DFT results

We ran optB88-vdW on hcp lithium (+2.4% (112̄0) biaxial strain) (remark: without LO-TO splitting) and found that its ω_max(Γ) is 300 1/cm.

When rhombohedral H₆Na₃O₇P in R3 is calculated with MACE-MPA-0 (machine-learned potential) (remark: without LO-TO splitting), the ω_max(Γ) is 3148 1/cm.

We ran MACE-MPA-0 (machine-learned potential) on InGa3Al2P6 in Cm (remark: without LO-TO splitting) and found that its ω_max(Γ) is 428 1/cm.

We ran PET-OMat-S (machine-learned potential) on Ta2In3 in P4/m (remark: without LO-TO splitting) and found that its ω_max(Γ) is 171 1/cm.

When SnS2O6 in Pa-3 is calculated with PBEsol (remark: without LO-TO splitting), the ω_max(Γ) is 938 1/cm.

We ran PBE on Ga3As2Sb in I-4m2 (remark: without LO-TO splitting) and found that its ω_max(Γ) is 243 1/cm.

When tetragonal barium titanate (-0.75% (001) biaxial strain) is calculated with PBEsol (remark: without LO-TO splitting), the ω_max(Γ) is 528 1/cm. As measured, unstrained BaTiO3 (P4mm) has a highest zone-centre phonon of 515 cm⁻¹ (single crystal, Raman).

When orthorhombic GeO₄Sn in Cmmm (+3% axial strain along [001] at fixed cross-section) is calculated with rigid-ion Morse (force field) (remark: without LO-TO splitting), the ω_max(Γ) is 887 1/cm.

When TaV2N3 in Cm is calculated with MACE-MPA-0 (machine-learned potential) (remark: without LO-TO splitting), the ω_max(Γ) is 450 1/cm.

When monoclinic Ge₄Se₅Sn in Cm is calculated with MACE-MPA-0 (machine-learned potential) (remark: without LO-TO splitting), the ω_max(Γ) is 181 1/cm.

We ran PET-OMAD-S (machine-learned potential) on tetragonal MoO₆W in P4mm (remark: without LO-TO splitting) and found that its ω_max(Γ) is 997 1/cm.

When orthorhombic AsNb₂P in Imm2 (uniaxial strain ε = -0.5% along [100]) is calculated with MACE-MPA-0 (machine-learned potential) (remark: without LO-TO splitting), the ω_max(Γ) is 293 1/cm.

We ran EAM (force field) on hexagonal Fe₃Pd in P6̄m2 (remark: without LO-TO splitting) and found that its ω_max(Γ) is 252 1/cm.

We ran PBEsol on fluorite-type strontium fluoride ((110) plane strained biaxially by +1%, remaining dimensions unchanged) (remark: without LO-TO splitting) and found that its ω_max(Γ) is 276 1/cm. Experimentally, unstrained SrF2 (fluorite, Fm-3m) has a highest zone-centre phonon of 383 cm⁻¹ (300 K).

We ran PBE on TiW in Cmmm (-1.5% uniaxial strain along [010]) (remark: without LO-TO splitting) and found that its ω_max(Γ) is 232 1/cm.

When trigonal CN₂Ru₆ in P312 is calculated with SevenNet-0 (machine-learned potential) (remark: doubtful: it relaxed to a cell whose proportions differ from the given one's by over 8%; without LO-TO splitting), the ω_max(Γ) is 321 1/cm.

We ran PBE on trigonal Si₅Sn₃ in P3m1 (remark: without LO-TO splitting) and found that its ω_max(Γ) is 433 1/cm.

We ran LDA on rock-salt AlSb in Fm-3m (remark: without LO-TO splitting) and found that its ω_max(Γ) is 180 1/cm. Experimentally, AlSb (F-43m) has a highest zone-centre phonon of 319 cm⁻¹ (infrared reststrahlen reflectivity).

We ran PET-OMAD-S (machine-learned potential) on hexagonal IrMg₃ in P6₃/mmc (remark: without LO-TO splitting) and found that its ω_max(Γ) is 377 1/cm.

When trigonal lithium zirconium nitride in P3̄m1 is calculated with PBE (remark: without LO-TO splitting), the ω_max(Γ) is 617 1/cm.

When rhombohedral AlHf₃PbZr₃ in R3̄ is calculated with SevenNet-l3i5 (machine-learned potential) (remark: without LO-TO splitting), the ω_max(Γ) is 215 1/cm.

We ran r2SCAN on PbSnSe2 in Pmm2 (on the lattice of PbSnS2) (remark: without LO-TO splitting) and found that its ω_max(Γ) is 126 1/cm.

When monoclinic Be₃CdF₈ in C2/m is calculated with PET-MAD-S 1.6 (machine-learned potential) (remark: without LO-TO splitting), the ω_max(Γ) is 787 1/cm.

When rock-salt TiN in Fm-3m (+3.6% shear strain between [110] and [001]) is calculated with GFN1-xTB (tight binding) (remark: without LO-TO splitting), the ω_max(Γ) is 290 1/cm.

We ran PET-OMat-S (machine-learned potential) on ReO3-type tungsten trioxide (remark: without LO-TO splitting) and found that its ω_max(Γ) is 621 1/cm.

We ran Stillinger-Weber (force field) on a 2D form of tungsten disulfide (remark: without LO-TO splitting) and found that its ω_max(Γ) is 486 1/cm.

When tetragonal Al₈Fe₄Th in I4/mmm is calculated with PBEsol (remark: without LO-TO splitting), the ω_max(Γ) is 365 1/cm.

When InAlPSb in Pmm2 (+4.5% shear strain between [010] and [100]) is calculated with PBE (remark: without LO-TO splitting), the ω_max(Γ) is 350 1/cm.

When tetragonal CoFeNi₃Pd₃ in P4̄m2 is calculated with SevenNet-l3i5 (machine-learned potential) (remark: without LO-TO splitting), the ω_max(Γ) is 241 1/cm.

When trigonal Al₄SSe₃ in P3m1 is calculated with LDA (remark: without LO-TO splitting), the ω_max(Γ) is 473 1/cm.

We ran PET-MAD-S 1.6 (machine-learned potential) on orthorhombic ClCsF₂Tl in Imm2 (remark: without LO-TO splitting) and found that its ω_max(Γ) is 401 1/cm.

We ran PBE on hexagonal lithium niobite in P6₃/mmc (remark: without LO-TO splitting) and found that its ω_max(Γ) is 686 1/cm.